Computed values

Within r2SCAN+rVV10, trirutile zinc tantalate is found to have a formation energy per atom of -2.83 eV atom⁻¹.
Nb5Si3B (space group #193) (pH: 7) was studied in a Pourbaix diagram (r2SCAN, with tabulated energies of ions and oxides), where its Pourbaix decomposition energy at pH 7 and 1.23 V equals 8.08 eV atom⁻¹, its fraction of non-O, non-H atoms dissolved or released as gas at pH 7 and 1.23 V equals 44 % and its Pilling–Bedworth ratio for the O-containing solids formed at pH 7 and 1.23 V equals 1.6.
Ta3GaC (space group #221) was studied in r2SCAN meta-GGA, where its magnetic moment equals 0.27 μB per atom.
InSn2S4 (space group R-3m) was studied in G0W0 from r2SCAN, where its band narrowing at EF from r2SCAN to G0W0 equals -1 %, its r2SCAN+G0W0 occupied QP bandwidth equals 7.92 eV and its quasiparticle residue ZF at the Fermi surface in G₀W₀ starting from r2SCAN equals 0.684.
Within r2SCAN+rVV10, Ag2Se3 (space group #43) is found to have a density ρ of 6.09 g/cm3, an energy relative to competing phases of 97 meV atom⁻¹ and a cohesive energy Ec of 2.89 eV atom⁻¹.
Within r2SCAN, from the optical spectrum, ZrIrGe (space group #62) (wavelength: 633, thickness: 10) is found to have a Drude plasma frequency of 2.97 eV.
YScS3 (space group #62) was studied in r2SCAN, without spin-orbit coupling, over all directions, where its electron effective mass equals 1.35 m₀.
Fe3GaSn2 (space group #191) was studied in r2SCAN, quasi-harmonic to first order, where its r2SCAN-calculated average linear thermal expansivity at T = 300 K equals 12.1 ppm/K, its linear thermal expansivity α averaged from 300 K to 1000 K using the r2SCAN meta-GGA equals 12.9 ppm/K, its average Grüneisen parameter at 300 K (r2SCAN) equals 1.65 and its r2SCAN thermal pressure coefficient at 300 K equals 3.77 MPa/K.
ZrSnSe4 (space group #164) was studied in rev-vdW-DF2, where its magnetic moment equals 0.00 μB per atom.
Within rev-vdW-DF2, Y4Bi3Te (space group #139) is found to have a magnetic moment of 0.00 μB per atom.
CuAu-ordered InAlAs2 was studied in r2SCAN+rVV10, where its lattice thermal conductivity along the most conductive direction at 300 K (BTE, r2SCAN) equals 27.00 W m-1 K-1.
Within perturbation theory (r2SCAN), CuAl5S8 (space group F-43m) is found to have a high-frequency dielectric constant used as input to AMSET of 6.1.
Within r2SCAN meta-GGA, NaRh6As4 (space group P-6m2) is found to have a density ρ of 9.28 g/cm3, an energy relative to competing phases of -8 meV atom⁻¹, a cohesive energy Ec of 4.68 eV atom⁻¹ and a density of states at the Fermi level of 0.43 per eV per atom.
Within r2SCAN meta-GGA, the (010) surface of Ca2AgSi3 (space group #69) is found to have a surface energy per unit area of 1.13 J/m^2.
Ba2Cu7(AsO4)6 (space group #2) was studied in r2SCAN+U (remark: without scattering by spins), where its r2SCAN+U phonon thermal conductivity in the a direction at 300 K from Boltzmann transport theory equals 2.22 W m-1 K-1, its lattice thermal conductivity along the b axis at 300 K (BTE, r2SCAN+U) equals 1.59 W m-1 K-1, its lattice thermal conductivity along the c axis at 300 K (BTE, r2SCAN+U) equals 2.05 W m-1 K-1, its r2SCAN+U Boltzmann-transport lattice thermal conductivity κl along the highest-κ direction at 300 K equals 2.34 W m-1 K-1 and its average κL at 300 K without isotope scattering (r2SCAN+U, phonon BTE) equals 1.96 W m-1 K-1.
Within r2SCAN meta-GGA, Hf3GeO8 (space group #215) is found to have a r2SCAN-BTE κl ∥ a at 300 K of 6.83 W m-1 K-1, a κ_lat,b (300 K, BTE, r2SCAN) of 6.83 W m-1 K-1, a lattice thermal conductivity along [001] at 300 K obtained by solving the BTE with r2SCAN force constants of 6.83 W m-1 K-1, a phonon mean free path at 50% cumulative lattice thermal conductivity at 300 K (BTE, r2SCAN) of 37.8 nm, a κL (avg., isotopically pure, 300 K, r2SCAN-BTE) of 6.85 W m-1 K-1 and a 4-phonon to total scattering rate ratio for heat-carrying modes (phonon BTE, r2SCAN, 300 K) of 5.2 %.
Within r2SCAN meta-GGA, Pt3Si (space group C2/m) is found to have an intermediate-to-maximum principal plasma frequency ratio of 0.91, a solar absorptance of a flat surface of 43 %, a daylight transmittance at a film thickness of 10 nm of 18 %, a plasmonic figure of merit −ε′/ε″ at 633 nm of 0.00, a R(633 nm) of 56 % and a reflectance difference between polarizations at 633 nm of 9 points.
Within r2SCAN meta-GGA, Ca3AlN3 (space group #14) is found to have a formation energy per atom of -1.21 eV atom⁻¹.
Within r2SCAN meta-GGA, Zr6C5 (space group #12) is found to have an atomic volume of 14.3 Å^3/atom.
Al5Sb3Te3 (space group Pmm2) was studied in Boltzmann equation in r2SCAN+rVV10, where its proportion of κ_lat due to interband phonon tunnelling at 300 K (r2SCAN with vdW interactions) equals 0.77 %, its κL anisotropy (max/min) at 300 K from the r²SCAN phonon BTE equals 2.39, its minimum principal component of κph(300 K) from the BTE at the r²SCAN level equals 5.26 W m-1 K-1, its mean phonon Γ/ω (r2SCAN+vdW, 300 K) equals 0.5 % and its r2SCAN BTE lattice thermal conductivity at 300 K, averaged over x, y and z equals 8.17 W m-1 K-1.
Within r2SCAN+rVV10, with independent particles, Sn2BiTe (space group R-3m) is found to have a film extinction coefficient at 193 nm of 1.90 and a thin-film refractive index (n) at λ = 193 nm of 1.51.
Within r2SCAN meta-GGA, KZnSb (space group #194) is found to have a computed Eg^dir of 1.02 eV.
Li4CoMn3(PO4)4 (space group #6) was studied in r2SCAN+U, where its maximum local moment m_max equals 4.23 μ_B, its μ0M equals 0.08 T and its FM stabilisation energy against the most favourable competing order equals -13 meV per magnetic atom.
Within r2SCAN+rVV10, BiSb2Se3 (space group #164) is found to have a hyperbolic bandwidth of 0.00 eV, a chroma of 6, a lightness L* of 80, a CIE a* of -2, a yellowness (b*) of -6 and a solar absorptance of a flat surface of 48 %.